First-principles data

(Cl3)(AsF6) (P2/c) by r2SCAN+D4 → volume 17 Å³/atom [experiment: (Cl3)(AsF6) (P21/c): volume = 17.96 Å³/atom (130 K, diffraction)]
KMnCl3 (Pnma), element: Mn by PBEsol+U+V (U and V by linear response) → largest moment of an atom by PBEsol+U+V 4.43 μB
Pb7Th3Si6O25 (P1) by DFT-r2SCAN → density 7.41 g/cm³, energy above competing phases 31 meV/atom, cohesive energy 6.02 eV/atom
La2Au (Pnma) by DFT-r2SCAN → formation energy -0.6 eV/atom
Li2MnFeO4 (C2/c) by r2SCAN+U → formation energy -2.0 eV/atom
FrCuCl3 (C2221) by r2SCAN+rVV10 → volume 27 Å³/atom
Cs2KOsO6 (C2/m) by DFT-r2SCAN → density 5.20 g/cm³, energy above competing phases 14 meV/atom, cohesive energy 4.20 eV/atom
TiNi4P2 (P42/mnm) by DFT-r2SCAN → largest atomic moment 0.29 μB, magnetisation 0.10 T, size of the spin polarisation at Fermi level 0.0 %, lead of parallel spins over the best other order 6 meV per magnetic atom
AgMnF3 (C2/m) by r2SCAN+U → density 5.21 g/cm³
alpha-BBO by r2SCAN+rVV10 → formation energy -2.9 eV/atom
EuPdGa (Pnma) by DFT-PBE → volume 21 Å³/atom
KCaMoF5 (Pmmm) by DFT-HSE06 → magnetic moment 0.0 μB/atom
EuV2Os4Si2 (I4/mmm) by DFT-r2SCAN → shear modulus 114 GPa, Young's modulus 285 GPa
YThW2N6 (Imm2) by DFT-r2SCAN → formation energy -1.2 eV/atom
BaLa2Cl8 (C2/m) by DFT-HSE06 → computed band gap 5.6 eV
Ti(SeO3)2 (P21/c) by DFT-HSE06 → computed band gap 4.0 eV